DFT results

1. rock-salt SnAs (space group Fm-3m), at 3 GPa: GGA-PBEsol average DOS within approximately ±0.2 eV of the Fermi level 0.299 states/eV per atom, mean magnitude of the group velocity on the Fermi surface 15.53 10⁵ m/s, directionally averaged bare plasma frequency 9.136 eV, bulk resistivity × MFP, directional mean 9.026 10⁻¹⁶ Ω m²
2. YGaAlN$_3$ (space group Cm): PET-OMat-S (machine-learned potential) (remark: without LO-TO splitting) top zone-centre optical mode 699 cm^-1
3. Rb2SeCl3I3 (space group R3m), at 2 GPa: GGA-PBEsol harmonic average of the effective mass of holes over crystal directions 0.742 mₑ
4. MnGeN$_2$ (space group P3m1), -1% biaxial strain in the (0001) plane: GGA-PBE (remark: not the ground state; doubtful) spin polarization near E$_F$ -46.99 %, maximum atom-resolved spin moment 2.290 μB, energy difference ΔE with respect to the unstrained lattice 1.643 meV/atom [expt.: unstrained MnGeN2 (Pna21): ordered moment = 3.5 μB (for Mn, 298 K)]
5. Al$_2$Au (space group I4/mcm): GGA-PBEsol average DOS within approximately ±0.2 eV of the Fermi level 0.352 states/eV per atom
6. monoclinic Ba$_2$BiTaO$_6$: GGA-PBEsol m$_e$* 0.47 mₑ
7. Si$_3$Ge$_5$ (space group P$\bar{4}$3m), -1% biaxial strain in the (001) plane: GGA-PBE energy difference ΔE with respect to the unstrained lattice 1.884 meV/atom, mean biaxial stress (tension positive) -1.390 GPa
8. wurtzite AlP: GW (G0W0@PBE) calculated direct gap E$_g$,dir 3.340 eV [expt.: AlP (cubic, F-43m): smallest direct gap = 3.6 eV (4.2 K, at Γ point)]
9. CdZn$_2$O$_3$ (space group P6$_3$mc): r²SCAN ΔE$_f$ -1.4 eV per atom
10. Li$_2$TiTeO$_6$ (space group Pmm2): GGA-PBE average DOS within approximately ±0.2 eV of the Fermi level 0.067 states/eV per atom
11. 1T-PdTe$_2$, at 2 GPa: PET-MAD-S 1.6 (machine-learned potential) mean atomic volume 24 A^3/atom [expt.: PdTe2 (P-3m1) at ambient pressure: volume = 23.90 Å³/atom (113 K, diffraction)]
12. NaCrF$_4$ (space group P2$_1$/c): PBE+U mean atomic volume 13 A^3/atom [expt.: volume = 12.66 Å³/atom (diffraction)]